1. NbRhPtZn (I-4m2): HSE06 density of states within about 0.2 eV of the Fermi level 0.186 states/eV per atom, mean Fermi velocity 3.708 10⁵ m/s
2. 3R beta-CuCNS: GGA-PBEsol (remark: without LO-TO splitting) highest zone-center phonon frequency 2191 cm-1; vs observed: highest zone-centre phonon = 2173 cm⁻¹ (3-layer polytype, powder, Raman)
3. RbAgH2Cl4 (I222), on the lattice of RbAgH2Br4: GGA-PBEsol (remark: without LO-TO splitting) highest zone-center phonon frequency 888 cm-1
4. orthorhombic Al4InP5 (Imm2): LDA calculated smallest direct gap 1.313 eV
5. rhombohedral TlRb2NaF6 (R-3): HSE06 calculated band gap 5.67 eV
6. monoclinic InAgAu2 (C2/m): GGA-PBEsol density of states within about 0.2 eV of the Fermi level 0.312 states/eV per atom, mean Fermi velocity 11.25 10⁵ m/s, shear modulus (Hill average) 23.47 GPa, Young's modulus (Hill average) 66.35 GPa, Drude plasma energy (mean over directions) 8.446 eV, resistivity times mean free path, ρλ (mean over directions) 8.762 10⁻¹⁶ Ω m²
7. YAl2 (P6/mmm): HSE06 (remark: doubtful: it includes the strain energy of another functional's geometry) formation energy -0.58 eV/atom; vs observed: YAl2 (Fd-3m): formation enthalpy = -160.4 kJ/mol (Calvet calorimetry)
8. kesterite copper cadmium germanium sulfide: GGA-PBEsol elastic Debye temperature 311.3 K
9. tetragonal cadmium selenogallate (CdGa2Se4) (P-42m): HSE06 density 5.126 g/cm³, mean distance to the nearest neighbour 2.467 Å, lattice constant a 5.516 Å, lattice constant c 6.046 Å, mean distance from the Cd site to its 4 nearest neighbours 2.642 Å; vs observed: CdGa2Se4 (thiogallate type (defect chalcopyrite), I-4): density = 5.34 g/cm³
10. cubic AlZnY2 (Fm-3m): r²SCAN volume 23.2 Å³/atom
11. MoPtAl2 (P4/mmm), on the lattice of MoCuAl2: GGA-PBEsol density of states within about 0.2 eV of the Fermi level 0.730 states/eV per atom, mean Fermi velocity 3.074 10⁵ m/s
12. cubic PdPtYLa (F-43m): r²SCAN density of states within about 0.2 eV of the Fermi level 0.608 states/eV per atom, mean Fermi velocity 6.288 10⁵ m/s, Drude plasma energy (mean over directions) 5.471 eV, resistivity times mean free path, ρλ (mean over directions) 10.95 10⁻¹⁶ Ω m²
13. Ta2TiSi2C5 (P3m1), -1.5% biaxial strain in the (11-20) plane: r²SCAN density of states within about 0.2 eV of the Fermi level 0.257 states/eV per atom, energy relative to the unstrained cell 6.977 meV/atom, mean in-plane stress, positive in tension -6.036 GPa
14. monoclinic Ba4SiGeS4Se4 (Pm), uniaxial strain ∥ [010]: -1.5%: GGA-PBEsol volume 27.7 Å³/atom
15. orthorhombic Sn3PbSe3S (Amm2): PET-OMat-S (machine-learned potential) (remark: doubtful: the cell and its end members may not have kept one structure) energy of mixing from PbSn3Se4 and PbSn3S4 in the Cmmm structure 4.094 meV/atom
16. LaNiAl4Ge2 (R-3m), +2% biaxial strain in the (0001) plane: v2-sregTM density of states within about 0.2 eV of the Fermi level 0.240 states/eV per atom
17. cubic Mo4HfSc (F-43m): PET-MAD-S 1.6 (machine-learned potential) lowest optical phonon at the zone centre (negative if imaginary) 135.6 cm⁻¹
18. monoclinic Cd2SrBa3S6 (Cm): r²SCAN volume 28.1 Å³/atom
19. tetragonal Pt2CoSc3 (P4/mmm): GGA-PBEsol net magnetic moment 0.09 μB/atom
20. orthorhombic Cu3PtRh2 (Amm2), [100], [010] shear strain component = +2.25%: SOGGA11 density of states within about 0.2 eV of the Fermi level 1.272 states/eV per atom, energy relative to the unstrained cell 2.001 meV/atom, shear stress 2.105 GPa
21. hexagonal La2CSe (P63/mmc): GGA-PBEsol bulk modulus 83 GPa
22. rhombohedral tungsten disulphide, uniaxial strain ∥ [1-100]: +1.2%: LDA volume 17.0 Å³/atom; vs observed: unstrained WS2 (R3m): volume = 17.74 Å³/atom (diffraction)
23. monoclinic MoTiNb2 (C2/m): r²SCAN+SOC volume 17.0 Å³/atom
24. cubic Rb3OI (Pm-3m): HISS+SOC calculated smallest direct gap 2.288 eV, hole mass (harmonic mean over directions) 1.253 m_e
25. monoclinic RhCoNb10 (C2/m): SevenNet-l3i5 (machine-learned potential) formation energy -0.03 eV/atom
26. monoclinic PtSn3S4Se2Te2 (Cm): r²SCAN+D3(BJ) volume 25.1 Å³/atom
27. NbO-type molybdenum mononitride: mBEEF density of states within about 0.2 eV of the Fermi level 0.357 states/eV per atom
28. tetragonal Ga3CuAs2Se2 (P-4m2): r²SCAN mean electron effective mass 0.05 m_e
29. monoclinic Pt3S2Se4 (Cm): rVV10 density of states within about 0.4 eV of the Fermi level 0.244 states/eV per atom, shear modulus (Hill average) 32.04 GPa, Young's modulus (Hill average) 79.76 GPa, Poisson's ratio (Hill average) 0.245
30. tetragonal HgLiKTe2 (I-4m2): GGA-PBEsol mean electron effective mass 0.09 m_e
31. scheelite lutetium orthoniobate, biaxial ε∥ = +1%, (001) plane: TASK calculated smallest direct gap 4.784 eV
32. orthorhombic Al2GaBSb4 (Pmm2): PET-OMat-S (machine-learned potential) elastic Debye temperature 285.2 K